Crystal & Space group & System & Theory & Remark & Result & experiment \\
\hline
MgSnO$_{3}$ (magnesium metastannate) & No. 155 & - & PBEsol+D3(BJ) & - & E$_{form}$ -2.22 eV per atom & - \\
InCo$_{4}$Sc$_{5}$ & No. 123 & - & r²SCAN & - & polycrystalline P-wave velocity 5.519 km s⁻¹; aggregate shear-wave velocity V$_{S}$ 3.256 km s⁻¹; elastic-constant Debye temperature T$_{D}$ 418.1 K & - \\
Bi$_{2}$NiRuTi$_{2}$ & No. 122 & - & r²SCAN & - & B$_{0}$ 130 GPa & - \\
Ne (neon) & No. 225 & - & HSE03 & - & calculated direct band gap 14.38 eV & Ne (Fm-3m): band gap 21.58 eV (at an unstated temperature, by optical transmission, on a film) \\
Ca2UAs2O10 & C2/m & - & HSE & - & mass density 4.930 g/cm³; avg. NN distance r$_{NN}$ 1.769 angstrom; length of lattice vector a 11.93 angstrom; b lattice parameter 5.777 angstrom; unit cell dimension c 6.545 angstrom; conventional unit cell angle β 110.3 degrees & - \\
Al$_{2}$Ir$_{3}$Ta & No. 123 & - & GGA-PBEsol & - & B$_{0}$ 267 GPa & - \\
HfVMo2N4 & P3m1 & -1% biaxial strain in the (0001) plane & r²SCAN & doubtful: the average over energy may be far from the value at the Fermi level itself, and can even change the other way & electronic DOS in a window of about ±0.2 eV centered on the Fermi energy 0.437 states/eV per atom & - \\
Nb2Mn3Pt & P63/mmc & - & DFT-LDA & - & electronic DOS in a window of about ±0.4 eV centered on the Fermi energy 1.022 states/eV per atom & - \\
KLuTe2 & P63/mmc & - & CAM-B3LYP+SOC & without LO-TO splitting & ω$_{max}$(Γ) 162 cm^-1 & - \\
Zr3HfO8 & Pmm2 & +3% shear strain between [100] and [010] & r²SCAN & - & strain energy E$_{s}$ 5.584 meV atom⁻¹; tangential stress 5.309 GPa & - \\
MnCuSr$_{2}$O$_{3}$Se & No. 129 & - & GGA-PBEsol & - & electronic DOS in a window of about ±0.4 eV centered on the Fermi energy 0.194 states/eV per atom; spin polarisation in the vicinity of the Fermi level 78.28 %; maximum local spin moment 3.480 μ_B & ordered moment 3.76 μB (for Mn, neutron powder diffraction) \\
PdCoY$_{2}$C & No. 123 & - & BEEF-vdW & - & cell volume per atom 17.9 Å³ per atom & - \\
Co$_{6}$RhPt$_{3}$ & No. 156 & - & HSEsol & - & electronic DOS in a window of about ±0.2 eV centered on the Fermi energy 0.394 states/eV per atom; spin polarisation in the vicinity of the Fermi level -26.10 %; maximum local spin moment 2.241 μ_B & - \\
Ag$_{6}$Pd$_{2}$Cr & No. 12 & - & MACE-MPA-0 (machine-learned potential) & - & lowest zone-centre optic mode frequency (negative when imaginary) 88.89 cm^-1 & - \\
TiAlNaSe$_{4}$ & No. 82 & - & SevenNet-l3i5+D3(BJ) (machine-learned potential) & - & lowest zone-centre optic mode frequency (negative when imaginary) 46.82 cm^-1 & - \\
Ti$_{2}$YN$_{3}$ & No. 139 & - & PET-OMAD-S (machine-learned potential) & without LO-TO splitting & ω$_{max}$(Γ) 612 cm^-1 & - \\
skippenite (Bi2Se2Te) & R-3m & +4.5% biaxial strain in the (11-20) plane & r²SCAN & - & calculated direct band gap 1.169 eV & unstrained Bi2Se2Te (alloy, R-3m): band gap 0.25 eV (ARPES at 10-80 K) \\
Cr3Si-type PtV$_{3}$ & - & - & WC & - & electronic DOS in a window of about ±0.2 eV centered on the Fermi energy 1.418 states/eV per atom & - \\
fcc iridium & No. 225 & (110)-plane biaxial strain: -3% & GGA-PBEsol & - & calculated band gap 0.00 eV & unstrained Ir (fcc, Fm-3m): band gap 0 eV (a metal, no gap) \\
Ba$_{2}$PH & No. 129 & - & r²SCAN & - & C13 15.49 GPa; C33 97.91 GPa; C44 11.22 GPa; ν$_{H}$ 0.346 & - \\
Sc4FeZnAlGa & R3m & - & PET-OMat-S (machine-learned potential) & - & E$_{form}$ -0.40 eV per atom & - \\
Lu$_{2}$Ba$_{2}$O$_{5}$ & No. 46 & (100)-plane biaxial strain: +1.5% & GGA-PBEsol & - & strain energy E$_{s}$ 3.420 meV atom⁻¹; mean biaxial stress (tension positive) 2.265 GPa & - \\
ZnPd3 & P63/mmc & - & r2SCAN+rVV10 & - & cell volume per atom 14.4 Å³ per atom & - \\
YbLaSe$_{2}$S & No. 36 & under uniaxial strain of +2.25% in the [010] direction & HSE & - & maximum first-shell bond length around selenium 2.956 angstrom; mean ε$_{trans}$ -0.644 % & - \\